Computed values

- MnPt (P4/mmm): DFT (LDA) average volume per atom 13.5 Å3/atom; vs expt.: volume 13.79 Å³/atom (diffraction)
- La3Ni (Pnma): DFT-HSE06 average volume per atom 31.0 Å3/atom
- Ru2MnGe (Fm-3m): BEEF-vdW average volume per atom 13.7 Å3/atom
- cochromite (CoCr2O4): optB86b-vdW average volume per atom 10.2 Å3/atom; vs expt.: volume 10.34 Å³/atom (diffraction)
- Fe3Al2Si4 (Cmcm): revPBE+D3 average volume per atom 11.9 Å3/atom; vs expt.: volume 12.81 Å³/atom (293 K, diffraction)
- Mo2C (Pbcn): vdW-DF-cx average volume per atom 12.3 Å3/atom
- rhombohedral BiFeO3 (R3c): PBE+D3 average volume per atom 12.4 Å3/atom; vs expt.: volume 12.40 Å³/atom (10 K, diffraction)
- CdI2-type FeI2: MS2 average volume per atom 29.7 Å3/atom